With DFT-r2SCAN, we obtain for cubic Te [Pm-3m] an atomic volume of 32.4 Å^3/atom. Experiment gives Te (P3121) a volume of 34.00 Å³/atom (diffraction).
Calculations on monoclinic ordered MoS1.25Se0.75 [Cm] (-1.2% biaxial strain parallel to (100)) with GFN1-xTB (tight binding) (remark: doubtful: it relaxed to a cell whose proportions differ from the given one's by over 8%) yield an atomic volume of 18.3 Å^3/atom.
Calculations on SnSi4C5 [R3m] with PET-MAD-S 1.6 (machine-learned potential) yield an atomic volume of 11.5 Å^3/atom.
Calculations on orthorhombic NbW3S8 [Pmm2] (at 8 GPa) with r2SCAN+D3(BJ) yield an atomic volume of 16.4 Å^3/atom.